Simulation summary

When NbSiC (space group P4/nmm) is calculated with DFT-r2SCAN, the density is 6.206 g/cm³, the mean distance to the nearest neighbour is 1.968 Å, the lattice constant a is 3.254 Å, the lattice constant c is 6.724 Å and the mean distance from the Si site to its first shell of neighbours is 1.871 Å. We ran DFT-PBEsol on IrCuAl2 (space group P4/mmm) and found that its density is 9.800 g/cm³, its mean distance to the nearest neighbour is 2.565 Å, its lattice constant a is 2.963 Å, its lattice constant c is 5.978 Å and its mean distance from the Ir site to its 8 nearest neighbours is 2.590 Å. We ran DFT-PBEsol on SrCa3Zn2N4 (space group Amm2) and found that its density is 3.969 g/cm³, its mean distance to the nearest neighbour is 2.056 Å, its lattice constant a is 5.132 Å, its lattice constant b is 5.141 Å, its lattice constant c is 12.52 Å and its mean distance from Ca to its 5 nearest neighbours is 2.538 Å. When ordered HgTe0.75Se0.25 (space group P-43m) is calculated with DFT-PBEsol, the density is 7.910 g/cm³, the mean distance to the nearest neighbour is 2.741 Å, the lattice constant a is 6.426 Å, the mean distance from Te to its 4 nearest neighbours is 2.812 Å and the mean distance from Se to its 4 nearest neighbours is 2.698 Å. Experiment gives unstrained BeSe (sphalerite, F-43m) a density of 4.315 g/cm³. When B3 BeSe (-2.4% strain applied along the [110] axis) is calculated with DFT-PBEsol, the density is 4.393 g/cm³, the mean distance to the nearest neighbour is 2.202 Å, the shortest distance from Se to its first shell of neighbours is 2.202 Å, the longest distance from Se to its first shell of neighbours is 2.220 Å and the mean transverse strain is 0.506 %. When YCdGe (space group P63/mmc) is calculated with DFT-r2SCAN, the density is 6.839 g/cm³, the mean distance to the nearest neighbour is 2.826 Å, the lattice constant a is 4.558 Å, the lattice constant c is 7.395 Å and the mean distance from the Cd site to its 3 nearest neighbours is 2.631 Å. We ran DFT-PBEsol on Al2BP3 (space group Imm2) and found that its density is 2.546 g/cm³, its mean distance to the nearest neighbour is 2.113 Å, its lattice constant a is 3.584 Å, its lattice constant b is 10.94 Å, its lattice constant c is 5.249 Å and its mean distance from B to its 4 nearest neighbours is 2.033 Å. When Al6PN5 (space group P31m) is calculated with DFT-PBEsol, the density is 3.104 g/cm³, the mean distance to the nearest neighbour is 1.931 Å, the lattice constant a is 5.605 Å, the lattice constant c is 5.170 Å, the mean distance from N to its 4 nearest neighbours is 1.917 Å and the mean distance from P to its 4 nearest neighbours is 2.299 Å. Measurements on SiS2 (Ibam) find a density of 2020 kg/m³ (298 K). We ran DFT-PBEsol on SiS2 (space group P3221) and found that its density is 2.431 g/cm³, its mean distance to the nearest neighbour is 2.144 Å, its lattice constant a is 5.681 Å, its lattice constant c is 6.760 Å and its mean distance from the S site to its 2 nearest neighbours is 2.146 Å. We ran DFT-PBEsol on ordered Sr0.5Ca0.5O (space group P4/mmm) and found that its density is 4.309 g/cm³, its mean distance to the nearest neighbour is 2.486 Å, its mean distance from Sr to its 6 nearest neighbours is 2.487 Å and its mean distance from Ca to its 6 nearest neighbours is 2.487 Å. We ran DFT-PBEsol on YLu3Pt4Sb4 (space group P-43m) and found that its density is 11.52 g/cm³, its mean distance to the nearest neighbour is 2.794 Å, its lattice constant a is 6.473 Å, its mean distance from Y to its 4 nearest neighbours is 2.828 Å and its mean distance from Lu to its 4 nearest neighbours is 2.794 Å. When VZr2N3 (space group P-3m1) is calculated with DFT-PBEsol (remark: doubtful), the density is 7.146 g/cm³, the mean distance to the nearest neighbour is 2.180 Å, the lattice constant a is 3.135 Å, the lattice constant c is 7.518 Å and the mean distance from the V site to its 6 nearest neighbours is 2.122 Å. We ran DFT-PBEsol on ordered InSb0.75As0.25 (space group P-43m) and found that its density is 5.652 g/cm³, its mean distance to the nearest neighbour is 2.731 Å, its lattice constant a is 6.417 Å, its mean distance from As to its 4 nearest neighbours is 2.683 Å and its mean distance from Sb to its 4 nearest neighbours is 2.812 Å. As measured, CaBe2P2 (P-3m1) has a = 3.76, c = 6.641 Å (Guinier X-ray powder diffraction). When CaBe2P2 (space group P-3m1) is calculated with DFT-r2SCAN, the density is 2.482 g/cm³, the mean distance to the nearest neighbour is 2.360 Å, the lattice constant a is 3.745 Å, the lattice constant c is 6.613 Å and the mean distance from the Ca site to its 6 nearest neighbours is 2.866 Å. When SbGaP2 (space group R3m) is calculated with DFT-PBEsol, the density is 4.178 g/cm³, the mean distance to the nearest neighbour is 2.419 Å, the lattice constant a is 3.812 Å, the lattice constant c is 24.01 Å and the mean distance from the Sb site to its 4 nearest neighbours is 2.821 Å. We ran DFT-PBEsol on HfNbCSi (space group P4/mmm) and found that its density is 8.871 g/cm³, its mean distance to the nearest neighbour is 2.422 Å, its lattice constant a is 3.470 Å, its lattice constant c is 4.844 Å and its mean distance from the Nb site to its 6 nearest neighbours is 2.443 Å. As measured, Zr2Ga (I4/mcm) has a = 6.712, c = 5.443 Å (CuAl2 type). We ran DFT-PBEsol on Zr2Ga (space group I4/mcm) and found that its density is 7.083 g/cm³, its mean distance to the nearest neighbour is 2.798 Å, its lattice constant a is 6.619 Å, its lattice constant c is 5.397 Å and its mean distance from the Ga site to its 10 nearest neighbours is 2.818 Å. Measurements on unstrained SiC (β, F-43m) find a density of 3.2 g/cm³ (powder). We ran DFT-PBEsol on 3C-SiC (space group F-43m) (+0.8% uniaxial strain along [110]) and found that its density is 3.186 g/cm³, its mean distance to the nearest neighbour is 1.890 Å, its shortest distance from Si to its first shell of neighbours is 1.890 Å, its longest distance from Si to its first shell of neighbours is 1.896 Å and its mean transverse strain is -0.129 %. We ran DFT-PBEsol on half-Heusler ZrCoAs and found that its density is 7.785 g/cm³, its mean distance to the nearest neighbour is 2.498 Å, its lattice constant a is 5.769 Å and its mean distance from the As site to its 4 nearest neighbours is 2.498 Å. We ran DFT-r2SCAN on Ti2RuAl (space group P3m1) and found that its density is 5.904 g/cm³, its mean distance to the nearest neighbour is 2.635 Å, its lattice constant a is 2.934 Å, its lattice constant c is 8.441 Å and its mean distance from the Ru site to its 12 nearest neighbours is 2.755 Å. When LaTe (cubic, Fm-3m) is measured, the density is 6.68 g/cm³ (theoretical density). We ran DFT-PBEsol on LaTe (space group P63/mmc) and found that its density is 6.641 g/cm³, its mean distance to the nearest neighbour is 3.227 Å, its lattice constant a is 4.388 Å, its lattice constant c is 7.994 Å and its mean distance from the Te site to its 6 nearest neighbours is 3.227 Å. When HfZrNb2N4 (space group I-4m2) is calculated with DFT-r2SCAN, the density is 9.419 g/cm³, the mean distance to the nearest neighbour is 2.229 Å, the lattice constant a is 4.488 Å, the lattice constant c is 8.955 Å and the mean distance from the Nb site to its 6 nearest neighbours is 2.244 Å. As measured, NaH (Fm-3m) has a density of 1.396 g/cm³ (rock-salt) and a = 4.89 Å (rock salt). When NaH (space group Fm-3m) is calculated with DFT-PBEsol, the density is 1.449 g/cm³, the mean distance to the nearest neighbour is 2.396 Å, the lattice constant a is 4.792 Å and the mean distance from the Na site to its 6 nearest neighbours is 2.396 Å. As measured, Sc3InC (Pm-3m) has a = 4.54 Å (powder). We ran DFT-PBEsol on antiperovskite Sc3InC (space group Pm-3m) and found that its density is 4.761 g/cm³, its mean distance to the nearest neighbour is 2.438 Å, its lattice constant a is 4.502 Å and its mean distance from the Sc site to its 2 nearest neighbours is 2.251 Å. When BaLi (space group Pm-3m) is calculated with DFT-PBEsol, the density is 2.926 g/cm³, the mean distance to the nearest neighbour is 3.760 Å, the lattice constant a is 4.342 Å and the mean distance from the Li site to its 8 nearest neighbours is 3.760 Å. We ran DFT-PBEsol on RuRh (space group P-3m1) and found that its density is 12.61 g/cm³, its mean distance to the nearest neighbour is 2.611 Å, its lattice constant a is 2.694 Å, its lattice constant c is 8.551 Å and its mean distance from the Rh site to its 12 nearest neighbours is 2.685 Å. When InAuPdGe (space group P3m1) is calculated with DFT-PBEsol, the density is 10.64 g/cm³, the mean distance to the nearest neighbour is 2.634 Å, the lattice constant a is 3.884 Å, the lattice constant c is 5.861 Å and the mean distance from the Ge site to its 6 nearest neighbours is 2.633 Å. When VNi2 (Immm) is measured, a = 2.559, b = 3.549, c = 7.641 Å (diffraction, on the paper's own axes). We ran DFT-PBEsol on Pt2Mo-type VNi2 (space group Immm) and found that its density is 8.484 g/cm³, its mean distance to the nearest neighbour is 2.488 Å, its lattice constant a is 2.492 Å, its lattice constant b is 3.524 Å, its lattice constant c is 7.504 Å and its mean distance from the Ni site to its 12 nearest neighbours is 2.494 Å. We ran DFT-PBEsol on TiAgGa2 (space group P4/mmm) and found that its density is 7.869 g/cm³, its mean distance to the nearest neighbour is 2.774 Å, its lattice constant a is 4.058 Å, its lattice constant c is 3.782 Å and its mean distance from the Ga site to its 12 nearest neighbours is 2.806 Å. When ordered Cd0.25Hg0.75Se (space group P-43m) is calculated with DFT-PBEsol, the density is 7.435 g/cm³, the mean distance to the nearest neighbour is 2.647 Å, the lattice constant a is 6.128 Å, the mean distance from Hg to its 4 nearest neighbours is 2.657 Å and the mean distance from Cd to its 4 nearest neighbours is 2.641 Å. We ran DFT-PBEsol on LuAu2 (space group Fd-3m) and found that its density is 15.93 g/cm³, its mean distance to the nearest neighbour is 2.916 Å, its lattice constant a is 7.799 Å and its mean distance from the Au site to its 6 nearest neighbours is 2.757 Å. In the lab, BaAgSb (P63/mmc) shows a = 4.837, c = 9.177 Å (diffraction). When BaAgSb (space group P63/mmc) is calculated with DFT-PBEsol, the density is 6.699 g/cm³, the mean distance to the nearest neighbour is 3.042 Å, the lattice constant a is 4.796 Å, the lattice constant c is 9.133 Å and the mean distance from the Sb site to its 3 nearest neighbours is 2.769 Å.